Simulation summary

TiWRu2 (space group P4/mmm)
functional: DFT-PBE
density of states within about 0.2 eV of the Fermi level: 0.743 states/eV per atom
mean Fermi velocity: 4.324 10⁵ m/s

InGa5P6 (space group P3m1), +5.4% shear strain between [1-100] and [11-20]
functional: DFT-r2SCAN
mean electron effective mass: 0.37 electron masses

MgSnN$_{2}$ (magnesium tin nitride) (space group #160)
functional: SCAN
volume: 14.0 Å³ per atom

Mo-Al compound MoAl$_{12}$ (space group #204), shear strain of +1.5% between the [110] and [001] directions
functional: PET-OMat-S (machine-learned potential)
energy relative to the unstrained cell: 0.580 meV/atom
shear stress: 0.739 GPa

MgCd$_{2}$ZnS$_{4}$ (magnesium cadmium zinc sulfide) (space group #156), uniaxially strained by +2% along [1-100]
functional: DFT-r2SCAN
lattice constant a: 4.080 Å
lattice constant c: 13.15 Å
density: 3.933 g/cm³
mean distance to the nearest neighbour: 2.442 Å
shortest distance from Zn to its first shell of neighbours: 2.332 Å
longest distance from Zn to its first shell of neighbours: 2.456 Å

cubic Ti$_{2}$C, -1.6% equibiaxial strain in (110)
functional: DFT-PBEsol
density: 4.687 g/cm³
mean distance to the nearest neighbour: 2.073 Å
shortest distance from C to its first shell of neighbours: 2.070 Å
longest distance from C to its first shell of neighbours: 2.086 Å
strain normal to the (110) plane: 0.988 %

NbC (niobium carbide) (space group #194)
functional: DFT (LDA)
remark: without LO-TO splitting
highest zone-center phonon frequency: 702 cm⁻¹

Mo-Ni compound MoNi (space group #123), +1.6% equibiaxial strain in (001)
functional: DFT-PBEsol
calculated band gap: 0.00 eV

Au-Al-Bi compound AuAl$_{2}$Bi$_{2}$ (space group #15), uniaxially strained by +0.5% along [001]
functional: DFT-PBEsol
density of states within about 0.2 eV of the Fermi level: 0.361 states/eV per atom
energy relative to the unstrained cell: 0.249 meV/atom
uniaxial stress, positive in tension: 0.400 GPa

NiO (space group R-3m)
functional: DFT (LDA)
largest spin moment on one atom: 1.257 μB
experiment: ordered moment 1.8 μB (NaCl type, rhombohedrally distorted, for Ni)

rock-salt ZrN (space group Fm-3m)
functional: DFT-PBEsol
formation energy: -1.97 eV per atom
experiment: formation enthalpy -87 kcal/mol (298 K)

ZrNiSi$_{2}$ (zirconium nickel silicide) (space group #26), under biaxial strain of +1.5% in the (100) plane, other dimensions fixed
functional: DFT-PBEsol
density of states within about 0.2 eV of the Fermi level: 0.573 states/eV per atom
energy relative to the unstrained cell: 7.793 meV/atom
mean in-plane stress, positive in tension: 5.537 GPa

MgSn5O6 (space group Cm)
functional: DFT (LDA)
mean electron effective mass: 0.33 electron masses

Ga$_{3}$V$_{3}$N$_{8}$ (gallium vanadium nitride) (space group #174), uniaxially strained by +1.5% along [0001]
functional: DFT-PBEsol
calculated band gap: 0.16 eV

w-BN
functional: DFT-PBE
calculated smallest direct gap: 8.309 eV
experiment: BN (hexagonal (layered), P63/mmc): smallest direct gap 6.42 eV (film, 300 K, photocurrent excitation spectroscopy)

CuSe (copper selenide) (space group #225)
functional: r2SCAN+D3(BJ)
density of states within about 0.2 eV of the Fermi level: 0.495 states/eV per atom
mean Fermi velocity: 8.521 10⁵ m/s